Simulation summary

GaZnScO4 in R3m, #160 (under biaxial strain of +2.4% in the (0001) plane) was studied in DFT (r2SCAN), where its energy relative to the unstrained cell equals 11.47 meV/atom and its mean in-plane stress, positive in tension equals 6.551 GPa. Cd4Hg2SeTe5 in Cm was studied in DFT (r2SCAN), where its mean electron effective mass equals 0.05 electron masses. Ti4C3O in Cmmm was studied in DFT-PBEsol, where its volume equals 9.8 Å³ per atom. Within PET-OMat-S (machine-learned potential), TaWSi3C5 in P3m1 is found to have a formation energy of 0.05 eV per atom. SnZn2Ni3 in P-3m1, #164 was studied in MGGAC, where its density of states within about 0.2 eV of the Fermi level equals 0.472 states/eV per atom. Within MACE-MPA-0 (machine-learned potential), D03 Mn3Si is found to have a volume of 10.9 Å³ per atom. Experiment gives it a volume of 11.67 Å³/atom (diffraction). Within HSE06+D3, C7H6FN3O4S2 in P1, #1 (under biaxial strain of +2.4% in the (001) plane) is found to have a calculated smallest direct gap of 4.743 eV. Be4CsAs3 in P4/mmm, #123 was studied in MACE-MPA-0 (machine-learned potential), where its bulk modulus equals 41 GPa. Within DFT-PBEsol, MoNiCu2O6 in R3, #146 is found to have a density of 6.174 g/cm³, a mean distance to the nearest neighbour of 1.881 Å, a lattice constant a of 5.043 Å, a lattice constant c of 13.84 Å and a mean distance from the Cu site to its 6 nearest neighbours of 2.176 Å. Within SevenNet-l3i5 (machine-learned potential), Cu2CdS4 in I41/a (remark: doubtful: it relaxed to a cell whose proportions differ from the given one's by over 8%) is found to have a lowest optical phonon at the zone centre (negative if imaginary) of -79.38 cm⁻¹. Cu2Ag2Co in I4/mmm, #139 was studied in mTASK, where its calculated band gap equals 0.00 eV. CuNi2Zr2 in C2/c, #15 was studied in DFT-PBEsol, where its formation energy equals -0.36 eV per atom. Within DFT-PBEsol, Ta2Sb2SO in P-1, #2 is found to have a formation energy of -0.75 eV per atom. Within DFT-PBEsol, Ag2MgBaP2O8 in P-3, #147 is found to have a shear modulus (Hill average) of 42.46 GPa, a Young's modulus (Hill average) of 111.4 GPa, an elastic constant C11 of 185.3 GPa, an elastic constant C12 of 91.48 GPa and an elastic constant C13 of 60.90 GPa. Zn2AuCdY4 in Pmm2, #25 was studied in HSEsol, where its calculated band gap equals 0.00 eV. Within DFT-PBEsol, InNi4Pd in P-6m2, #187 is found to have a net magnetic moment of 0.14 μB per atom.